Calculated properties

PtPdGeSi (space group P2₁/m), (100) biaxial strain, ε = +0.5% by PBEsol => volume 15 Å³ per atom
ilmenite-type MnSnO3 (space group R-3) by PBEsol => volume 12 Å³ per atom [experimental value: volume = 12.02 Å³/atom (diffraction)]